Computed values

At the r2SCAN level, La$_{2}$MnN$_{4}$ (space group Pnma) shows a largest site-resolved magnetic moment of 0.80 μ_B, a saturation magnetization of 0.12 T, a magnitude of the spin polarisation P at the Fermi energy of 100 % and a lowest energy among non-FM spin configurations, referenced to FM of 20 meV per magnetic atom.
At the r²SCAN+U level, NiSi2O5 (space group Pbcm) shows a largest site-resolved magnetic moment of 1.70 μ_B, a saturation magnetization of 0.00 T and a lowest energy among non-FM spin configurations, referenced to FM of -1 meV per magnetic atom.
At the r2SCAN level, Ta$_{3}$V (space group Pnnm) (remark: the magnetic order is undecided) shows a largest site-resolved magnetic moment of 0.94 μ_B, a saturation magnetization of 0.00 T, a magnitude of the spin polarisation P at the Fermi energy of 0.00 % and a lowest energy among non-FM spin configurations, referenced to FM of -1 meV per magnetic atom.
At the r2SCAN level, CuHf$_{2}$O$_{5}$ (space group P2$_{1}$) shows a largest site-resolved magnetic moment of 0.66 μ_B, a saturation magnetization of 0.00 T and a lowest energy among non-FM spin configurations, referenced to FM of -41 meV per magnetic atom.
According to r²SCAN+U, NiGeRuO5 (space group Pnma) has a largest site-resolved magnetic moment of 1.69 μ_B, a saturation magnetization of 0.00 T and a lowest energy among non-FM spin configurations, referenced to FM of -47 meV per magnetic atom.
At the r²SCAN+rVV10 level, AuRuF$_{7}$ (space group P-1) shows a largest site-resolved magnetic moment of 1.04 μ_B, a saturation magnetization of 0.00 T and a lowest energy among non-FM spin configurations, referenced to FM of -15 meV per magnetic atom.
According to r2SCAN, Cu$_{3}$SiO$_{5}$ (space group Cmc2$_{1}$) has a largest site-resolved magnetic moment of 0.62 μ_B, a saturation magnetization of 0.00 T and a lowest energy among non-FM spin configurations, referenced to FM of -48 meV per magnetic atom.
At the r²SCAN+rVV10 level, Co$_{2}$Al$_{2}$S$_{5}$ (space group Pm) shows a largest site-resolved magnetic moment of 2.22 μ_B, a saturation magnetization of 0.00 T and a lowest energy among non-FM spin configurations, referenced to FM of -165.3 meV per magnetic atom.
According to r²SCAN+U+rVV10, CoWO4(CO2) (space group Pc) has a largest site-resolved magnetic moment of 2.57 μ_B, a saturation magnetization of 0.00 T and a lowest energy among non-FM spin configurations, referenced to FM of -1 meV per magnetic atom.
At the HSEsol level, PbFe$_{2}$O$_{4}$ (space group P1) shows a largest site-resolved magnetic moment of 3.68 μ_B, a saturation magnetization of 0.00 T and a lowest energy among non-FM spin configurations, referenced to FM of -320 meV per magnetic atom.
According to HSE06+D3, CoHfS3 (space group P21/m) (remark: the magnetic order is undecided) has a largest site-resolved magnetic moment of 2.52 μ_B and a saturation magnetization of 0.00 T.
At the r2SCAN level, CoPd$_{5}$Si$_{3}$ (space group Amm2) (remark: the magnetic order is undecided) shows a largest site-resolved magnetic moment of 1.63 μ_B, a saturation magnetization of 0.00 T, a magnitude of the spin polarisation P at the Fermi energy of 0.00 % and a lowest energy among non-FM spin configurations, referenced to FM of -3.8 meV per magnetic atom.
According to r²SCAN+rVV10, IrO(AsO4) (space group P212121) has a largest site-resolved magnetic moment of 0.28 μ_B, a saturation magnetization of 0.00 T and a lowest energy among non-FM spin configurations, referenced to FM of -6 meV per magnetic atom.
According to r²SCAN+U, Ti3SiO6 (space group C2) has a largest site-resolved magnetic moment of 0.85 μ_B and a saturation magnetization of 0.00 T.
At the r²SCAN+U level, Ho$_{2}$Cr$_{2}$O$_{7}$ (space group P1) (remark: 4f moments left out) shows a largest site-resolved magnetic moment of 1.74 μ_B, a saturation magnetization of 0.37 T and a lowest energy among non-FM spin configurations, referenced to FM of 3 meV per magnetic atom.
At the r2SCAN level, Tb$_{2}$Ru$_{2}$O$_{7}$ pyrochlore (remark: 4f moments left out; the magnetic order is undecided) shows a largest site-resolved magnetic moment of 1.18 μ_B and a saturation magnetization of 0.00 T.
According to r2SCAN, ZrTi$_{2}$Si (space group P4$_{2}$/n) has a largest site-resolved magnetic moment of 0.43 μ_B, a saturation magnetization of 0.00 T, a magnitude of the spin polarisation P at the Fermi energy of 0.00 % and a lowest energy among non-FM spin configurations, referenced to FM of -6 meV per magnetic atom.
According to r²SCAN+U, RuV$_{2}$O$_{6}$ (space group Pnnm) has a largest site-resolved magnetic moment of 1.01 μ_B, a saturation magnetization of 0.00 T and a lowest energy among non-FM spin configurations, referenced to FM of -10 meV per magnetic atom.
At the PBEsol level, Nb$_{2}$V$_{4}$InSn (space group P4/mmm) shows a largest site-resolved magnetic moment of 1.28 μ_B, a saturation magnetization of 0.00 T, a magnitude of the spin polarisation P at the Fermi energy of 0.00 % and a lowest energy among non-FM spin configurations, referenced to FM of -48 meV per magnetic atom.
At the r²SCAN+U level, AgFe$_{4}$F$_{14}$ (space group C2/c) shows a largest site-resolved magnetic moment of 4.08 μ_B, a saturation magnetization of 0.00 T and a lowest energy among non-FM spin configurations, referenced to FM of -128 meV per magnetic atom.
At the r²SCAN+U level, CrVO4-type VPO$_{4}$ (space group Cmcm) shows a largest site-resolved magnetic moment of 1.52 μ_B, a saturation magnetization of 0.00 T and a lowest energy among non-FM spin configurations, referenced to FM of -22 meV per magnetic atom. In the lab, it shows an ordered moment of 0.8 μB (for V, at 2 K, by neutron diffraction, on a powder).
According to r2SCAN, CoPt$_{3}$ (space group Pm-3m) has a largest site-resolved magnetic moment of 2.30 μ_B, a saturation magnetization of 0.62 T, a magnitude of the spin polarisation P at the Fermi energy of 8 % and a lowest energy among non-FM spin configurations, referenced to FM of 50 meV per magnetic atom. Experimentally, it has an ordered moment of 1.64 μB (for Co, polarized neutron diffraction) and a saturation magnetisation of 0.377 T.
According to r2SCAN, Sc$_{2}$IrO$_{5}$ (space group P-1) (remark: the magnetic order is undecided) has a largest site-resolved magnetic moment of 0.45 μ_B, a saturation magnetization of 0.12 T, a magnitude of the spin polarisation P at the Fermi energy of 100 % and a lowest energy among non-FM spin configurations, referenced to FM of 0.0 meV per magnetic atom.
At the HSE06 level, LiMg$_{8}$Mn$_{2}$ScV$_{3}$O$_{15}$ (space group Cm) shows a largest site-resolved magnetic moment of 4.16 μ_B, a saturation magnetization of 0.00 T and a lowest energy among non-FM spin configurations, referenced to FM of -138 meV per magnetic atom.